At the MACE-MPA-0 (machine-learned potential) level, ordered PtSi0.25Ge0.75 in No. 146 (remark: without LO-TO splitting) shows a maximum zone-center phonon frequency (no LO-TO splitting) of 213 1/cm. According to PET-MAD-S 1.6 (machine-learned potential), ordered Mo0.5W0.5N in No. 187 has a volume per atom of 10.1 Å^3/atom. According to MACE-MPA-0 (machine-learned potential), TaMoN2 in P4/mmm has an E_form of -0.53 eV atom⁻¹. According to DFT (PBEsol), Zr2TaC in No. 194 has a volume per atom of 16.8 Å^3/atom. At the PBE0@PBE level, Al3PAsSb in No. 156 (strained +0.75% in shear between [0001] and [11-20]) shows a calculated smallest valence-to-conduction band gap at the same k-point of 2.061 eV. At the MACE-MPA-0 (machine-learned potential) level, TaWC in C2/m (-2.4% biaxial strain in the (001) plane) shows a strain energy of 28.57 meV per atom and a mean in-plane normal stress in the tension-positive convention of -14.82 GPa. According to DFT-LDA, ZrGe5N8 in R-3m has a reciprocal of the direction-averaged inverse hole effective mass of 0.465 m_0. According to HSE06@PBE, wurtzite zinc sulfide (initialized in the wurtzite phase) has a calculated smallest valence-to-conduction band gap at the same k-point of 3.378 eV. Experimentally, it has a band gap of 3.91 eV (2H, 2 K, gap at Gamma). At the DFT (PBEsol) level, potassium chromate (K2CrO4) in No. 63 shows a mass per unit volume of 2.610 g/cm^3, a mean nearest-neighbour distance of 1.944 Å, a lattice constant a of 6.146 Å, a unit-cell edge length b of 10.09 Å, a c of 7.968 Å and a mean radius of the first coordination shell around the potassium site of 2.693 Å. Measurements on K2CrO4 (tarapacaite, Pnma) find a density of 2.735 g/cm³ (single crystal, calculated from X-ray cell). According to DFT (PBE), La2HfN2S2 in No. 187 has a volume per atom of 20.4 Å^3/atom. According to MACE-MPA-0 (machine-learned potential), AuPb2Sn2 in Ccc2 (-1% biaxial strain in the (001) plane) has a volume per atom of 28.0 Å^3/atom. At the r2SCAN+rVV10 level, PdMnSi in No. 189 (constrained to the NbMnSi lattice) shows a magnetic moment of 1.02 μB per atom. At the MACE-MPA-0 (machine-learned potential) level, Zn2SSe in P3m1 (+4.5% uniaxial strain along [11-20]) shows a volume per atom of 22.4 Å^3/atom. At the SevenNet-0 (machine-learned potential) level, Mg3NiO4 in No. 221 shows a volume per atom of 9.6 Å^3/atom. According to GW (G0W0@PBEsol), ordered Sn0.25Ge0.75Se in No. 6 (+2% strain along the [100] axis, no transverse cell relaxation) has a calculated smallest valence-to-conduction band gap at the same k-point of 1.198 eV. According to DFT (PBE), 2H-gallium arsenide (-2% (10-10) biaxial strain) has a volume per atom of 23.3 Å^3/atom. When unstrained GaAs (F-43m) is measured, the volume is 22.59 Å³/atom (diffraction). According to WC, CaCu5-type YNi5 (+1% (0001) biaxial strain) has a mean density of states in a window of roughly ±0.2 eV centred on EF of 1.050 states/eV per atom, a DOS spin polarization near EF of -19.97 % and a maximum atom-resolved spin moment of 0.342 Bohr magnetons. At the DFT (PBEsol) level, Al8AsP3Sb4 in No. 160 (under uniaxial strain of +1% in the [11-20] direction) (remark: doubtful: the gap is so narrow that the bands may be inverted) shows a CBM effective mass of 0.16 m_0. According to DFT (PBE), Pb4SSe2Te in No. 12 (under uniaxial strain of +2% in the [010] direction) has a strain energy of 2.030 meV per atom and a uniaxial stress (tension positive) of 1.062 GPa. At the r2SCAN meta-GGA level, InAlN2 in R-3m shows a calculated energy band gap of 2.52 eV. Experiment gives Al0.5In0.5N (alloy, wurtzite, P63mc) an optical gap of 2.56 eV (film, sputtered on sapphire, degenerate n-type 10^20-10^21 cm-3, Burstein-Moss shifted). According to MACE-MPA-0 (machine-learned potential), AlAsO4 in P3121 has a volume per atom of 14.8 Å^3/atom. In the lab, AlAsO4 (P3121) shows a volume of 13.61 Å³/atom (173 K, diffraction). At the HSE06@PBE level, Zr2GeSiO8 in P3 (-1.5% uniaxial strain along [11-20]) shows a calculated smallest valence-to-conduction band gap at the same k-point of 6.289 eV. At the DFT-LDA level, zinc oxide (ZnO) in No. 123 (-3% (001) biaxial strain) shows a volume per atom of 12.5 Å^3/atom. Measurements on unstrained ZnO (P63mc) find a volume of 11.90 Å³/atom (298 K, diffraction). According to r2SCAN meta-GGA, MgVAsO6 in No. 8 has a smallest first-neighbour distance of arsenic of 1.651 Å and a longest As–X distance (X = first-shell neighbor) of 1.867 Å. At the DFT (PBEsol) level, SrCd2Sb2 in No. 164 (constrained to the SrZn2Sb2 lattice) shows a calculated energy band gap of 0.38 eV. According to DFT-LDA, Ba2ZrTiO6 in Amm2 (+0.5% uniaxial strain along [100]) has a calculated energy band gap of 2.70 eV. Measurements on unstrained Ba2ZrTiO6 (alloy, Pm-3m) find a band gap of 3.3 eV (diffuse reflectance). At the r2SCAN+D3(BJ) level, TiTaNb2N4 in No. 156 (-1.5% (0001) biaxial strain) shows a mean density of states in a window of roughly ±0.2 eV centred on EF of 0.236 states/eV per atom, a strain energy of 11.27 meV per atom and a mean in-plane normal stress in the tension-positive convention of -12.21 GPa. According to MS2, KTlSnF6 in No. 156 (remark: doubtful: it includes the strain energy of another functional's geometry) has an E_form of -2.41 eV atom⁻¹. According to DFT (PBE), CsYSn2O6 in No. 123 has a CBM effective mass of 0.17 m_0. According to TPSS, LiSr3IrO6 in No. 167 has a calculated energy band gap of 0.00 eV. At the GFN1-xTB (tight binding) level, AlB3N4 in No. 44 (remark: doubtful: it relaxed to a cell whose proportions differ from the given one's by over 8%) shows a volume per atom of 11.5 Å^3/atom. At the r2SCAN meta-GGA level, lithium scandium tetrafluoride (LiScF4) in No. 166 (remark: doubtful) shows a reciprocal of the direction-averaged inverse hole effective mass of 2.592 m_0.